DFT results

Task: estimate the DFT (PBE) result for YNb [Cm] (-3% uniaxial strain along [100]).
Answer: cell volume per atom 24 Å3/atom

Task: estimate the DFT (PBE) result for Pb2CGe [P-4m2].
Answer: enthalpy of formation 1.0 eV/atom

Q: What does DFT-LDA give for TaWS2Se2 [P3m1] (+1.5% biaxial strain in the (0001) plane)?
A: The cell volume per atom is 19 Å3/atom.

Q: What does DFT (PBEsol) give for AlGaIn2Sb4 [R3m]?
A: The G_VRH is 23.68 GPa, the Young's modulus (Voigt–Reuss–Hill average) is 60.79 GPa, the elastic stiffness c11 is 81.83 GPa, the elastic stiffness c12 is 31.80 GPa, the elastic stiffness c13 is 26.25 GPa and the elastic stiffness c33 is 89.75 GPa.

Q: What does DFT (PBE) give for Hf2CoNi3Si4 [C222] (-2.25% biaxial strain in the (100) plane, other dimensions held)?
A: The average DOS within approximately ±0.2 eV of the Fermi level is 0.522 states/eV per atom, the spin polarisation of the electronic states near the Fermi level is 0.56 %, the largest atomic spin magnetic moment is 0.507 μ_B, the elastic strain energy is 19.90 meV per atom and the average in-plane stress (tensile positive) is -10.79 GPa.

Q: What does PET-MAD-S 1.6 (machine-learned potential) give for GaInS2 [Pmn21] (remark: doubtful: it relaxed to a cell whose proportions differ from the given one's by over 8%)?
A: The enthalpy of formation is -0.7 eV/atom.

Q: What does MACE-MPA-0 (machine-learned potential) give for MoFeSi2 [P21] ((001) biaxial strain, ε = -1%)?
A: The cell volume per atom is 13 Å3/atom.

Q: What does DFT (PBEsol) give for L12 Pd3Ti [Pm-3m]?
A: The elastic stiffness c44 is 127.3 GPa, the Poisson's ratio ν_H in the Hill approximation is 0.292, the longitudinal sound velocity v_l (polycrystalline) is 5.697 km s⁻¹, the shear sound speed (polycrystalline) is 3.086 km s⁻¹ and the Debye temperature from elastic constants is 421.0 K.

Task: estimate the revPBE result for V3Ga3N8 [P-6] (+0.8% axial strain in the [11-20] direction) (remark: doubtful: it includes the strain energy of another functional's geometry).
Answer: elastic strain energy -0.975 meV per atom

Task: estimate the DFT (PBE) result for MnNaSb [P4/nmm] (remark: not the ground state).
Answer: net spin moment 1.3 μB per atom

Q: What does PET-OMat-S (machine-learned potential) give for InAlAsSb [Pmm2] (on the lattice of InAlPSb)?
A: The G_VRH is 25.46 GPa and the Young's modulus (Voigt–Reuss–Hill average) is 67.31 GPa.

Measurements on InP (P63mc) find a hole mass of 0.25 m_e (nanostructure, in the basal plane, magneto-photoluminescence up to 29 T).
Q: What does DFT (PBEsol) give for WZ InP?
A: The harmonic mean of the directional hole effective masses is 0.145 m0.